First-principles data

strontium indium phosphide (Sr<sub>11</sub>InP<sub>9</sub>) in #45
functional: r²SCAN+rVV10
shortest P–P distance: 2.26 Å
nearest-neighbour In–P distance: 2.65 Å
nearest-neighbour Sr–P distance: 2.90 Å

strontium chromium arsenide (SrCr<sub>2</sub>As<sub>2</sub>) in #139
functional: r2SCAN
maximum spin moment within an atomic sphere: 3.13 μ_B
experimental value: ordered moment = 1.9 μB (for Cr, give or take 0.1, at 12 K, by neutron diffraction, on a polycrystal)

Cs3Li2Br5 in Imm2
functional: r²SCAN+rVV10 shifted to the HSE06 gap
refractive index extrapolated to infinite wavelength: 1.73
ε<sub>inf</sub>: 2.99
refractive index at a wavelength of 589 nm: 1.76
Δn(λ → ∞): 0.001
optical birefringence at 589 nm: 0.001
Abbe coefficient: 38

TlMnH2Cl8 in C2/m
functional: r²SCAN+U+rVV10
EFG tensor eigenvalue V<sub>zz</sub> for Tl: 22.8 ×10²¹ V/m²
η of the EFG at Tl: 0.19
EFG tensor eigenvalue V<sub>zz</sub> for Mn: 2.32 ×10²¹ V/m²
η of the EFG at Mn: 0.06
Mn quadrupolar coupling magnitude: 18.5 MHz
highest NQR transition frequency for Mn: 5.56 MHz